Calculated properties

Experiment gives RbFeMo2O8 (P-3m1) a = 5.69, c = 7.48 Å.
Q: What does r2SCAN0 give for trigonal RbFeMo<sub>2</sub>O<sub>8</sub> (rubidium iron molybdate) (No. 164)?
A: The cell parameter a is 5.666 Å and the c lattice constant is 7.462 Å.

In experiments on HfAl3 (I4/mmm), a = 3.989, c = 17.156 Å (ZrAl3 type).
Q: What does HSE06 give for D023 hafnium trialuminide (No. 139)?
A: The cell parameter a is 3.983 Å and the c lattice constant is 17.145 Å.

In the lab, YH2 (Fm-3m) shows a = 5.2 Å (fluorite).
Q: What does vdW-DF-cx give for δ-YH2 (Fm-3m)?
A: The cell parameter a is 5.160 Å.

In the lab, Ba2YInSe5 (Cmc21) shows a = 4.252, b = 18.74, c = 13.271 Å (153 K, diffraction, on the paper's own axes).
Q: What does rev-vdW-DF2 give for orthorhombic Ba<sub>2</sub>YInSe<sub>5</sub> (No. 36)?
A: The cell parameter a is 4.275 Å, the unit cell dimension b is 18.770 Å and the c lattice constant is 13.309 Å.

Measurements on CaF2 (Fm-3m) find a = 5.45 Å.
Task: estimate the vdW-DF-cx result for cubic CaF<sub>2</sub> (calcium fluoride) (No. 225).
Answer: cell parameter a 5.444 Å

In the lab, MnB4 (P21/c) shows a = 5.896, b = 5.367, c = 5.503 Å (monoclinic, P2_1/c setting, powder XRD, on the paper's own axes).
Task: estimate the revPBE+D3 result for monoclinic MnB<sub>4</sub> (manganese tetraboride) (No. 14).
Answer: cell parameter a 5.363 Å, unit cell dimension b 5.318 Å, c lattice constant 5.398 Å and angle between the a and c axes 114.77 degrees

Measurements on La2MgTiO6 (P21/c) find a = 5.564 Å (powder XRD, on the paper's own axes).
Task: estimate the r2SCAN+rVV10 result for double perovskite lanthanum magnesium titanate.
Answer: cell parameter a 5.545 Å, unit cell dimension b 5.562 Å, c lattice constant 9.595 Å and angle between the a and c axes 125.22 degrees

In the lab, YGa2 (P6/mmm) shows a = 4.2, c = 4.1 Å.
Q: What does r2SCAN+D3 give for hexagonal YGa<sub>2</sub> (No. 191)?
A: The cell parameter a is 4.159 Å and the c lattice constant is 4.100 Å.